DFT results

[PBE] Pd3Sn7Sb2 [P-3m1]: V/N = 25.3 A^3/atom
[PBE] orthorhombic VZn2O4 [Imma, No. 74]: V/N = 10.9 A^3/atom
[r2SCAN+U] cubic PaFeBa2O6 [Fm-3m, No. 225]: V/N = 15.0 A^3/atom
[r2SCAN+U] tetragonal CrZn2O4 [I-42d, No. 122]: V/N = 12.1 A^3/atom
[r2SCAN+rVV10] As4Se2S2 [C2/c]: V/N = 26.1 A^3/atom
[r2SCAN+rVV10] GdIBr [P-3m1]: V/N = 33.1 A^3/atom
[r2SCAN+U+rVV10] hexagonal CrCl3 [P63/mcm, No. 193]: V/N = 23.4 A^3/atom [lab value: CrCl3 (P3212): volume 22.60 Å³/atom (diffraction)]
[r²SCAN] Na(NH3)NH2 [Cm]: V/N = 9.3 A^3/atom
[r2SCAN0] Ba2MgCl6 [Fm-3m]: V/N = 25.3 A^3/atom
[r²SCAN] orthorhombic Mn2Li4P3 [C222, No. 21]: V/N = 16.2 A^3/atom
[r2SCANh] Ag3Al2Te4I [I-4m2]: V/N = 31.5 A^3/atom
[r²SCAN] orthorhombic Zn2Cu6Tl2Te9 [Immm, No. 71]: V/N = 26.4 A^3/atom
[HSE06] triclinic Ag3F8 [P-1, No. 2]: V/N = 16.7 A^3/atom [lab value: Ag3F8 (P21/c): volume 13.71 Å³/atom (diffraction)]
[r2SCAN+U] monoclinic NiCrO5P [C2/c, No. 15]: V/N = 10.7 A^3/atom
[r²SCAN] Mn4Ni4PtZn [R-3m]: V/N = 12.8 A^3/atom
[r2SCAN+rVV10] orthorhombic CuRb2Cl4 [Cmce, No. 64]: V/N = 27.5 A^3/atom [lab value: volume 28.70 Å³/atom (diffraction)]